[DFT-HSE06] cubic TaTl3Se4 (I-43m): calculated smallest direct gap = 2.91 eV
[r²SCANh] Ba2ZrTiO6 (Amm2): calculated smallest direct gap = 4.48 eV, volumetric mass density = 6.05 g/cm^3, ΔE vs. competing phases = 3 meV per atom
[DFT-HSE06] beta-HgO2: calculated smallest direct gap = 2.14 eV
[r²SCAN+rVV10] cubic CrLiK2F6 (Fm-3m): calculated smallest direct gap = 3.66 eV
[r²SCAN+rVV10] orthorhombic PdFr2Br2Cl2 (Pmm2): calculated smallest direct gap = 1.81 eV
[r²SCAN+rVV10] Cs6NaSbPo (P-6): calculated smallest direct gap = 0.51 eV
[r²SCANh] monoclinic W2HfO8 (P2/c): calculated smallest direct gap = 4.79 eV, calculated E_gap with SO coupling = 4.63 eV, volumetric mass density = 8.14 g/cm^3, ΔE vs. competing phases = 53 meV per atom
[DFT-HSE06] rhombohedral Na3VO4·3H2O (R3): calculated smallest direct gap = 5.73 eV
[r²SCAN0] cubic BeCl2 (Pa-3): calculated smallest direct gap = 9.19 eV, volumetric mass density = 1.90 g/cm^3, ΔE vs. competing phases = 16 meV per atom [measured: BeCl2 (orthorhombic, Ibam): density = 1.9 g/cm³ (298 K)]
[r²SCAN+U] monoclinic CoLaO3 (Cm): calculated smallest direct gap = 1.64 eV [measured: CoLaO3 (rhombohedral distorted perovskite, R-3c): band gap = 0.6 eV]
[r²SCAN+U] monoclinic W3Mg2Gd2O14 (C2): calculated smallest direct gap = 3.39 eV
[DFT-PBE] monoclinic PdNi2Cl6 (P2/c): calculated smallest direct gap = 0.78 eV